{"compound": "LaLuCu2O2Se2", "space_group": "P4mm, #99", "system": "antimony at the selenium position (site 2 of 2), 1 in 8", "method": "HSE06", "calculated widest band gap in the vicinity of the Fermi level [eV]": 1.462, "calculated E_gap (HOMO-LUMO) [eV]": 0.000}
{"compound": "In4Al3P2As5", "space_group": "P1, #1", "system": "neutral phosphorus-on-arsenic antisite (site 4 of 5), 28-atom cell", "method": "r2SCAN", "calculated widest band gap in the vicinity of the Fermi level [eV]": 1.218, "calculated E_gap (HOMO-LUMO) [eV]": 1.218}
{"compound": "Sc2V2O7", "space_group": "C2/m, #12", "system": "sulfur at the oxygen position (2-fold site), 3.57% S", "method": "PBEsol+U", "remark": "doubtful", "calculated widest band gap in the vicinity of the Fermi level [eV]": 0.719}
{"compound": "Ag2HgSe2", "space_group": "C2/m, #12", "system": "neutral interstitial mercury, 35-atom cell", "method": "HSE06", "calculated widest band gap in the vicinity of the Fermi level [eV]": 0.789, "calculated E_gap (HOMO-LUMO) [eV]": 0.789}
{"compound": "wurtz-stannite Cu2CdSiS4", "expt.": "band gap 2.45 eV (wurtz-stannite, 300 K, indirect)", "method": "HISS", "calculated widest band gap in the vicinity of the Fermi level [eV]": 2.899, "calculated E_gap (HOMO-LUMO) [eV]": 2.899}
{"compound": "orthorhombic LaGaO3", "system": "yttrium at the lanthanum position, 12.5% Y", "expt.": "undoped LaGaO3 (Pnma): band gap 4.4 eV", "method": "PBEsol", "calculated widest band gap in the vicinity of the Fermi level [eV]": 3.682, "calculated E_gap (HOMO-LUMO) [eV]": 3.682}
{"compound": "KN2O2SF5", "space_group": "P2_1/m, #11", "system": "selenium at the sulfur position, 1 in 4", "method": "HSE06+D3(BJ)", "calculated widest band gap in the vicinity of the Fermi level [eV]": 4.202, "calculated E_gap (HOMO-LUMO) [eV]": 4.202}
{"compound": "ordered Mg0.5Hg0.25Zn0.25Te", "space_group": "P-4m2, #115", "method": "r2SCAN", "calculated widest band gap in the vicinity of the Fermi level [eV]": 1.433, "calculated E_gap (HOMO-LUMO) [eV]": 1.433}
{"compound": "ZrSe2I2", "system": "arsenic at the selenium position (site 1 of 2) in a sheet, 1 in 12", "method": "HSE06", "calculated widest band gap in the vicinity of the Fermi level [eV]": 1.069, "calculated E_gap (HOMO-LUMO) [eV]": 1.069, "net spin magnetic moment per cell [μ_B]": 1, "largest single-site spin moment (m_max) [μ_B]": 0.198}
{"compound": "β-MnB4O7", "system": "tin at the boron position (site 1 of 2), 1 in 16", "method": "HSE06", "calculated widest band gap in the vicinity of the Fermi level [eV]": 2.158, "calculated E_gap (HOMO-LUMO) [eV]": 1.748, "net spin magnetic moment per cell [μ_B]": 19, "largest single-site spin moment (m_max) [μ_B]": 4.614}
{"compound": "WSeTe", "space_group": "Pmmn, #59", "system": "neutral selenium-on-tellurium antisite, 24-atom cell", "method": "HISS", "calculated widest band gap in the vicinity of the Fermi level [eV]": 1.375, "calculated E_gap (HOMO-LUMO) [eV]": 1.375}
{"compound": "Fr2PtH2", "space_group": "I4/mmm, #139", "system": "palladium at the platinum position, 1 in 5", "method": "r2SCAN", "calculated widest band gap in the vicinity of the Fermi level [eV]": 1.383, "calculated E_gap (HOMO-LUMO) [eV]": 1.383}
{"compound": "Pt3SnSeS7", "space_group": "Cm, #8", "system": "gold at the platinum position (site 3 of 3), 8.33% Au", "method": "HSE06+D3(BJ)", "calculated widest band gap in the vicinity of the Fermi level [eV]": 0.454, "calculated E_gap (HOMO-LUMO) [eV]": 0.454, "net spin magnetic moment per cell [μ_B]": 1, "largest single-site spin moment (m_max) [μ_B]": 0.226}
{"compound": "HfSn3S5Se3", "space_group": "Pm", "system": "Pb substituting for Sn (site 2 of 3), 1 in 9", "method": "TM", "calculated widest band gap in the vicinity of the Fermi level [eV]": 0.518, "calculated E_gap (HOMO-LUMO) [eV]": 0.518}
{"compound": "Ag3AsO4", "space_group": "R3c", "system": "Au substituting for Ag, 1 in 12", "expt.": "undoped Ag3AsO4 (P-43n): band gap 1.6 eV (powder)", "method": "HSE06", "calculated widest band gap in the vicinity of the Fermi level [eV]": 1.499, "calculated E_gap (HOMO-LUMO) [eV]": 1.499}
{"compound": "K4CdBi2", "space_group": "R-3m, #166", "method": "HSE06", "calculated widest band gap in the vicinity of the Fermi level [eV]": 0.911, "calculated E_gap (HOMO-LUMO) [eV]": 0.911}